Calculated properties

Compound; Space group; System; Theory; Remark; Volume per atom [A^3/atom]; experimental value
hcp erbium metal; -; -; PBEsol; -; 29.8; volume = 30.50 Å³/atom (43 K, diffraction)
SbSeI; Pnma; -1.2% biaxial strain in the (100) plane; PET-OMAD-S+D3(BJ) (machine-learned potential); -; 27.7; unstrained SbSeI (Pnma): volume = 31.15 Å³/atom (diffraction)
La2PtO4; I4/mmm, tetragonal; -; WC; -; 14.7; -
LaYTa2O8; C2, monoclinic; -0.75% biaxial strain in the (001) plane; SevenNet-0 (machine-learned potential); -; 13.3; -
Ir2CoPdSi8; R-3m, rhombohedral; -; MACE-MPA-0 (machine-learned potential); -; 15.1; -
RuCo; R-3m, rhombohedral; -; PBEsol; not the ground state; 11.8; -
fcc elemental silver; -; -; PBE; -; 17.8; volume = 17.05 Å³/atom (293 K, diffraction)
Ga8Te3Se3S2; Cm, monoclinic; +3% uniaxial strain along [010]; PBE+D3(BJ); -; 26.5; -